1. SnSSe, 2D sheet: DFT-LDA lowest optical-branch frequency at the BZ center (negative for an imaginary mode) -90.05 1/cm
2. Bi2Mg2Ca in P-3m1, trigonal, -3% axial strain in the [11-20] direction: GGA-PBEsol atomic volume 29.1 Å3/atom [measured: unstrained Bi2Mg2Ca (P-3m1): volume = 29.57 Å³/atom (173 K, diffraction)]
3. MoZrC2 in R-3m, rhombohedral: PET-OMat-S (machine-learned potential) ΔH_f -0.48 eV per atom
4. Ba2ZrVO6 in I4/mmm: PBE+U ΔH_f -3.31 eV per atom
5. Tl6AsSbO6 in Cm, monoclinic, at 1 GPa: HSE06@PBE calculated band gap 1.99 eV
6. ZrTi2O6 in Immm, orthorhombic: GGA-PBEsol atomic volume 9.7 Å3/atom
7. Zr2TaC2Si in P3m1, trigonal: GGA-PBEsol electronic density of states near the Fermi level (within about 0.4 eV) 0.328 states/eV per atom
8. NbBiSn2O6 in P4/mmm, tetragonal: MACE-MPA-0 (machine-learned potential) (remark: without LO-TO splitting) maximum zone-center phonon frequency (no LO-TO splitting) 725 1/cm
9. PtNi in P-3m1, trigonal: DFT-LDA electronic density of states near the Fermi level (within about 0.2 eV) 1.941 states/eV per atom, mean Fermi velocity ⟨v_F⟩ 2.326 10⁵ m/s, spin polarisation near the Fermi level -68.09 %, maximum atom-resolved spin moment 0.783 μB [measured: Ni0.5Pt0.5 (alloy, Fm-3m): ordered moment = 0.28 μB (for Ni, magnetic diffuse neutron scattering)]
10. CuSbPCl in P3m1, trigonal, under biaxial strain of -1.5% in the (0001) plane: DFT-LDA E_strain 2.935 meV/atom, ⟨σ_∥⟩ (tension positive) -1.531 GPa
11. ZrHf2Ge2O10 in R3m, rhombohedral: GGA-PBEsol atomic volume 10.1 Å3/atom
12. TiSeTe in P-6m2: PBE+D3(BJ) electronic density of states near the Fermi level (within about 0.2 eV) 0.635 states/eV per atom
13. α-SnO in P4/nmm, tetragonal, +1.5% biaxial strain in (001), no Poisson relaxation: GGA-PBE calculated band gap 0.27 eV [measured: unstrained SnO (P4/nmm): band gap = 0.7 eV (indirect, optical absorption)]
14. MgGeN2 in R3m, at 10 GPa: GGA-PBE lowest optical-branch frequency at the BZ center (negative for an imaginary mode) 145.5 1/cm
15. V2RbCs3F12 in P-4m2, tetragonal: r²SCAN maximum atom-resolved spin moment 0.960 μB
16. Ti2Zr3HfN6 in Amm2, orthorhombic, under biaxial strain of -3% in the (001) plane: r²SCAN d_max from N to its first coordination shell 2.420 Å, lattice strain perpendicular to the (001) planes 1.642 %
17. 21R-SiC, +2% biaxial strain in (0001), no Poisson relaxation: GGA-PBEsol reciprocal of the direction-averaged inverse hole effective mass 0.500 m_e, E_strain 14.88 meV/atom, ⟨σ_∥⟩ (tension positive) 11.11 GPa [measured: unstrained SiC (phase not stated): hole mass = 1 m_e]
18. GaInAl3N5 in R3m, rhombohedral: DFT-LDA atomic volume 9.1 Å3/atom
19. VWCN in Pmm2: PET-MAD-S 1.6 (machine-learned potential) atomic volume 9.6 Å3/atom
20. InBP2 in R3m, rhombohedral, under biaxial strain of +1.5% in the (10-10) plane: DFT-LDA calculated band gap 0.00 eV
21. rock-salt YSe, under biaxial strain of -1% in the (001) plane: r²SCAN+rVV10 electronic density of states near the Fermi level (within about 0.2 eV) 0.474 states/eV per atom, mean Fermi velocity ⟨v_F⟩ 8.777 10⁵ m/s, E_strain 3.505 meV/atom, ⟨σ_∥⟩ (tension positive) -2.443 GPa
22. Al2GaP3 in I-4m2, tetragonal: PET-OMAD-S (machine-learned potential) atomic volume 20.3 Å3/atom
23. Bi3Sb in R3m, rhombohedral, under biaxial strain of +1% in the (0001) plane: PBEsol+D3(BJ) lowest optical-branch frequency at the BZ center (negative for an imaginary mode) 57.84 1/cm
24. NiCl2, 2D sheet: GGA-PBE valence band maximum below the vacuum level 6.71 eV